Crystal & Symmetry & System & Theory & Calculated band gap [eV] & lab value \\
\hline
Co2 Ni1 Pd1 Zr8 & P422, no. 89 & - & DFT-LDA & 0.00 & - \\
zirconium(IV) oxide & R-3m, no. 166 & - & EV93 & 4.19 & ZrO2 (phase not stated): band gap 5.6 eV (nominal reported gap) \\
LN-type zinc tin trioxide & - & - & WC & 1.33 & band gap 3.4 eV \\
Zn2PN3 & Cmc21 & -1% uniaxial strain along [100] & DFT-LDA & 3.22 & unstrained Zn2PN3 (Cmc21): band gap 3.8 eV (powder, 295 K, diffuse reflectance) \\